Task: estimate the PW91 result for hexagonal InAu2Bi [P-6m2].
Answer: calculated energy gap 0.0 eV

Task: estimate the PBE result for trigonal Co2NiAl3 [P-3m1].
Answer: N(E) within ~0.4 eV of EF 0.510 states/eV per atom, DOS spin polarization near EF 9.08 %, maximum site-projected spin moment 0.524 μ_B, ħω_p,ab 5.085 eV, direction-averaged ρλ 11.65 10⁻¹⁶ Ω m² and bulk resistivity × MFP, basal plane 11.76 10⁻¹⁶ Ω m²

Task: estimate the GW (G0W0@PBEsol) result for GaAlO3 [R32].
Answer: calculated energy gap 6.3 eV
In experiments on GaAlO3 (alloy, R-3c), the band gap is 6.45 eV (film, XPS energy-loss onset).

Task: estimate the MS2 result for rhombohedral ordered LiTa0.5Nb0.5O3 [R3] (remark: doubtful: it includes the strain energy of another functional's geometry).
Answer: ΔEf -2.7 eV atom⁻¹

Task: estimate the r²SCAN result for orthorhombic SrCu2O3 [Cmmm].
Answer: volume 13 Å^3/atom

Q: What does SevenNet-l3i5 (machine-learned potential) give for normal spinel magnesium indium oxide?
A: The volume is 13 Å^3/atom.

Q: What does PBE+D3(BJ) give for the (100) surface of SnGe2 [C2/m] (6.3 Å film, hydrogen-capped)?
A: The IP is 4.7 eV.

Q: What does PBE give for the (11-20) face of trigonal Ga3As2Sb [P3m1] (8.4 Å thin film)?
A: The surface formation energy is 0.5 J m-2.

Task: estimate the PET-OMat-S (machine-learned potential) result for trigonal In2AlP3 [P3m1].
Answer: volume 24 Å^3/atom

Task: estimate the EAM (force field) result for Co2PtAl [I4/mmm].
Answer: G_VRH 53.05 GPa, Young's modulus (Voigt–Reuss–Hill average) 144.6 GPa, C11 220.6 GPa, C12 147.3 GPa, C13 157.5 GPa and C33 208.8 GPa

Task: estimate the PBEsol result for tetragonal ordered KMgSb0.25As0.75 [I4mm] (remark: doubtful).
Answer: one-third of the trace of the high-frequency dielectric tensor 7.162 and n∞ (orientational average) 2.676

Task: estimate the MEAM (force field) result for the (110) surface of Fe2CoNi [Pmmm] (8.1 Å film).
Answer: surface formation energy 2.0 J m-2

Task: estimate the PBEsol result for the neutral Sn vacancy in orthorhombic HfSnO4 [Cmmm] (simulation box of 24 atoms).
Answer: calculated largest Eg near the Fermi energy 2.623 eV and calculated electronic gap between occupied and empty levels 0.000 eV

Q: What does PBEsol give for Mg3SSeTe [P3m1]?
A: The length of lattice vector a is 4.237 Å and the lattice constant c is 10.45 Å.

Task: estimate the MACE-MPA-0 (machine-learned potential) result for the (001) surface of W2Mo5 [C2/m] (15.5 Å film).
Answer: surface formation energy 3.4 J m-2

Task: estimate the PBE result for Mn replacing Nb in rhombohedral ZrNbC2 [R-3m] (1 out of 7) (remark: doubtful: it includes the strain energy of another functional's geometry).
Answer: substitution energy 2.6 eV

Task: estimate the PBEsol result for the neutral Ga vacancy in tetragonal NaGaSe2 [I4/mcm] (simulation box of 32 atoms) (remark: doubtful: the moment doesn't fit the electron count, so bands are partly filled on this k-mesh).
Answer: calculated largest Eg near the Fermi energy 1.516 eV and calculated electronic gap between occupied and empty levels 0.000 eV

Task: estimate the PBE0@PBE result for the (1 1 0) face of cubic gallium nitride (7.9 Å thin film).
Answer: IP 7.0 eV
As measured, GaN (P63mc) has an ionisation energy of 7.5 eV (p-type; sum of electron affinity and band gap).

Q: What does PBEsol give for rhombohedral ordered In0.8Al0.2P [R3m]?
A: The hole effective mass mh* harmonically averaged over directions is 0.172 mₑ, the G_VRH is 34.32 GPa, the Young's modulus (Voigt–Reuss–Hill average) is 88.51 GPa, the C11 is 122.6 GPa and the C12 is 47.19 GPa.

Task: estimate the PBE result for orthorhombic Cr2MoSi [Ama2].
Answer: ΔEf -0.3 eV atom⁻¹

Task: estimate the PBE result for the (0 1 0) face of monoclinic Fe2SbAsS2 [Pc] (5.8 Å thin film) (remark: doubtful).
Answer: calculated energy gap 0.2 eV

Task: estimate the PET-OMat-S (machine-learned potential) result for the (0 0 1) face of tetragonal PtPd2 [I4/mmm] (11.9 Å thin film).
Answer: surface formation energy 1.6 J m-2

Task: estimate the r²SCAN result for the (1 1 0) face of orthorhombic zirconium disilicide (ZrSi2) [Fddd] (11.0 Å thin film).
Answer: surface formation energy 2.0 J m-2

Q: What does r²SCAN give for the neutral Ga vacancy (site 1 of 2) in trigonal YGa2N3 [P3m1] (simulation box of 24 atoms)?
A: The average nearest-neighbor outward relaxation at the defect site is 0.287 Å and the maximum host-atom displacement is 0.296 Å.